Computed values

Co5NiRh4 (space group No. 187) by MS-B86bl -> electronic DOS in a window of about ±0.2 eV centered on the Fermi energy 1.107 states/eV per atom, spin polarisation of the electronic states near the Fermi level -12.41 %, max. atomic spin moment m_s 1.952 μB
Ni2SbY (space group No. 194) by PBEsol -> heat of formation -0.63 eV per atom
sulvanite-type Cu3Se4V, started as Cmm2 by PBEsol -> mean atomic volume 21.1 Å^3/atom
Ag2Cl6Re (space group No. 225) by PBEsol -> mean atomic volume 22.5 Å^3/atom [measured: Ag2Cl6Re (R-3): volume = 23.19 Å³/atom (293 K, diffraction)]
As4In5P (space group No. 82), at 3 GPa by LDA -> theoretical E_gap 0.00 eV
Ag2HfSe3 (space group No. 36) by r2SCAN -> theoretical E_gap 1.09 eV
Au4Mo (space group No. 12), on the lattice of CrAu4 by PBEsol+DMFT -> maximum PM-phase persistent d-shell moment 1.486 μB, max. instantaneous d moment 2.333 μB, ratio of the quasiparticle effective mass to the band mass 2.094
ZrNi2Sb2 (space group I4/mmm) by MS-PBEl -> heat of formation -0.28 eV per atom
Co2Si2Zr (space group No. 139), +1.5% biaxial strain in the (100) plane by HSEsol -> theoretical E_gap 0.00 eV
GeNi2S4 (space group No. 227) by PBEsol -> mean atomic volume 16.3 Å^3/atom
Mg4Ni3In (space group P4/mmm), on the lattice of Mg4Pd3In by r2SCAN -> avg. NN distance r_NN 2.755 Å, average first-shell bond length around the Ni site 2.869 Å
Mo15Ta (space group No. 221) by SevenNet-0 (machine-learned potential) -> mean atomic volume 16.0 Å^3/atom
MnSe3V (space group No. 11), +1.5% biaxial strain in the (001) plane by rVV10 -> mean atomic volume 20.6 Å^3/atom
Cu5Mn3 (space group No. 10) by HSE06 -> theoretical E_gap 0.00 eV
InO7ScSi2 (space group No. 74) by r2SCAN -> directional harmonic mean hole mass ⟨1/m_h*⟩⁻¹ 1.138 m_0
FePd4V (space group No. 65) by PBEsol+DMFT -> maximum PM-phase persistent d-shell moment 2.282 μB, max. instantaneous d moment 2.618 μB
CrPTi (space group No. 189) by PBEsol+DMFT -> maximum PM-phase persistent d-shell moment 0.257 μB, max. instantaneous d moment 1.920 μB, ratio of the quasiparticle effective mass to the band mass 1.278
Cd4SSe2Te (space group No. 38) by HSE06 -> theoretical minimum direct band gap 1.068 eV
chalcopyrite CdGeP2 (space group I-42d), +3% biaxial strain in the (001) plane by r2SCAN -> elastic strain energy 11.36 meV per atom, average in-plane normal stress (+ tensile, − compressive) 2.639 GPa
SnHg3S4 (space group P-43m) by LDA -> directional harmonic mean hole mass ⟨1/m_h*⟩⁻¹ 0.915 m_0
Co2Ag3Ru3 (space group Amm2) by LDA -> net spin moment 0.14 μB/atom
MgTe (space group No. 136), +1% uniaxial strain along [100] by TASK -> strong optical absorption onset E_onset at 10 μm⁻¹ 5.333 eV, optical reflectivity at a wavelength of 589 nm 11.40 %, refractive index at a wavelength of 589 nm 2.020, extinction coefficient k at 589 nm 0.000, refractive index at a wavelength of 193 nm 2.862, extinction coefficient k at 193 nm 1.852
A15 SiV3, +0.5% uniaxial strain along [110] by r2SCAN -> crystal density 5.848 g/cm3, avg. NN distance r_NN 2.400 Å, shortest Si–neighbor distance in the first coordination shell 2.614 Å, largest Si–ligand distance in the first coordination shell 2.622 Å, mean transverse strain ε_trans -0.207 % [measured: unstrained SiV3 (A15, Pm-3n): density = 5.67 g/cm³ (fast-neutron irradiated, hydrostatic weighing)]
AlGaO8V2 (space group No. 8), on the lattice of AlGaNb2O8 by HSE06 -> theoretical minimum direct band gap 3.595 eV